Simulation summary

AuRhTh$_2$ (space group P2$_1$/m, monoclinic), wavelength: 633, thickness: 10
functional: r²SCAN, from the optical spectrum
free-carrier plasma energy: 4.10 eV

AlAgGe (space group Ima2, orthorhombic)
functional: r²SCAN, from the optical spectrum
free-carrier plasma energy: 6.31 eV

YSc2SbTe2 (space group P63/mmc)
functional: r²SCAN, from the optical spectrum
free-carrier plasma energy: 3.15 eV

PdCoO$_2$ delafossite
functional: r²SCAN+rVV10, from the optical spectrum
free-carrier plasma energy: 3.83 eV
observed: plasma energy = 4.13 eV (in the basal plane, Drude-Lorentz fit to infrared conductivity)

MoK$_2$As$_2$ (space group R$\bar{3}$, rhombohedral)
functional: r²SCAN, from the optical spectrum
free-carrier plasma energy: 1.88 eV

BiO (space group R$\bar{3}$m, rhombohedral), wavelength: 633, thickness: 10
functional: r²SCAN, from the optical spectrum
free-carrier plasma energy: 5.38 eV

Pd4Al3Si (space group R3)
functional: r²SCAN, from the optical spectrum
free-carrier plasma energy: 4.55 eV

Pt$_2$Ra (space group Fd$\bar{3}$m, cubic)
functional: r²SCAN, from the optical spectrum
free-carrier plasma energy: 3.10 eV

Pt$_2$MgLi$_3$Ge$_2$ (space group R3m, rhombohedral), wavelength: 633, thickness: 10
functional: PBEsol, from the optical spectrum
free-carrier plasma energy: 6.79 eV

NiY$_3$ (space group Cmcm, orthorhombic)
functional: r²SCAN, from the optical spectrum
free-carrier plasma energy: 2.23 eV

Cs$_3$Te$_2$Cl$_2$ (space group I4/mmm, tetragonal)
functional: r²SCAN+rVV10, from the optical spectrum
free-carrier plasma energy: 4.47 eV

PtBaSb$_2$ (space group Cmcm, orthorhombic)
functional: r²SCAN+rVV10, from the optical spectrum
free-carrier plasma energy: 3.85 eV